DFT results

Task: estimate the PBEsol+DMFT at 600 K, paramagnetic result for CaMo2O4 (Fd-3m).
Answer: largest instantaneous local moment along one axis by DMFT 2.89 μB, paramagnet's largest lasting local moment along one axis by DMFT 2.71 μB and gap of the paramagnet by DMFT 1.5 eV

Task: estimate the PBEsol+DMFT at 600 K, paramagnetic result for monoclinic GdBi3Fe4O12 (Pm).
Answer: largest instantaneous local moment along one axis by DMFT 4.71 μB, paramagnet's largest lasting local moment along one axis by DMFT 4.68 μB and gap of the paramagnet by DMFT 3.12 eV

Task: estimate the PBEsol+DMFT at 600 K, paramagnetic result for NiV2O6 (P-1).
Answer: largest instantaneous local moment along one axis by DMFT 1.87 μB, paramagnet's largest lasting local moment along one axis by DMFT 1.81 μB and gap of the paramagnet by DMFT 2.45 eV

Task: estimate the PBEsol+DMFT at 600 K, paramagnetic result for ramsdellite MnO2 (Pnma).
Answer: largest instantaneous local moment along one axis by DMFT 3.12 μB, paramagnet's largest lasting local moment along one axis by DMFT 2.92 μB and paramagnet's gap by DMFT 1.9 eV
As measured, MnO2 (phase not stated) has a band gap of 0.25 eV.

Task: estimate the r2SCAN+DMFT at 600 K, paramagnetic result for LiNi3O4 (C2/m).
Answer: largest instantaneous local moment along one axis by DMFT 1.90 μB and paramagnet's largest lasting local moment along one axis by DMFT 1.86 μB

Q: What does PBEsol+DMFT at 600 K, paramagnetic give for wurtzite MnO (P63mc)?
A: The largest instantaneous local moment along one axis by DMFT is 4.82 μB, the paramagnet's largest lasting local moment along one axis by DMFT is 4.80 μB and the paramagnet's gap by DMFT is 2.2 eV.
When MnO (Fm-3m) is measured, the band gap is 3.6 eV.

Q: What does PBEsol+DMFT at 600 K, paramagnetic give for orthorhombic Dy3CoO6 (Cmc21) (remark: 4f moments left out; 4f levels left out)?
A: The largest instantaneous local moment along one axis by DMFT is 3.69 μB, the paramagnet's largest lasting local moment along one axis by DMFT is 3.65 μB and the gap of the paramagnet by DMFT is 2.5 eV.

Task: estimate the r2SCAN+DMFT at 600 K, paramagnetic result for popovite (Cu5O2(AsO4)2).
Answer: largest instantaneous local moment along one axis by DMFT 0.94 μB and paramagnet's largest lasting local moment along one axis by DMFT 0.88 μB

Task: estimate the r2SCAN+DMFT at 600 K, paramagnetic result for triclinic Nb4VO12 (P1).
Answer: largest instantaneous local moment along one axis by DMFT 1.54 μB and paramagnet's largest lasting local moment along one axis by DMFT 0.98 μB

Task: estimate the r2SCAN+DMFT at 600 K, paramagnetic result for Mn2AlCr3Se8 (R-3m).
Answer: largest instantaneous local moment along one axis by DMFT 4.77 μB, paramagnet's largest lasting local moment along one axis by DMFT 4.74 μB and gap of the paramagnet by DMFT 1.34 eV

Q: What does r2SCAN+DMFT at 600 K with a fixed double counting, paramagnetic give for tetragonal FeGa2Se4 (P-42m)?
A: The largest instantaneous local moment along one axis by DMFT is 3.50 μB and the paramagnet's largest lasting local moment along one axis by DMFT is 3.44 μB.

Task: estimate the r2SCAN+DMFT at 600 K, paramagnetic result for orthorhombic MgNiSnO4 (Imma).
Answer: largest instantaneous local moment along one axis by DMFT 1.91 μB, paramagnet's largest lasting local moment along one axis by DMFT 1.88 μB and paramagnet's gap by DMFT 3.3 eV

Q: What does PBEsol+DMFT at 600 K, paramagnetic give for monoclinic Ra2CoSi2O7 (C2/c)?
A: The largest instantaneous local moment along one axis by DMFT is 2.89 μB, the paramagnet's largest lasting local moment along one axis by DMFT is 2.90 μB and the gap of the paramagnet by DMFT is 4.49 eV.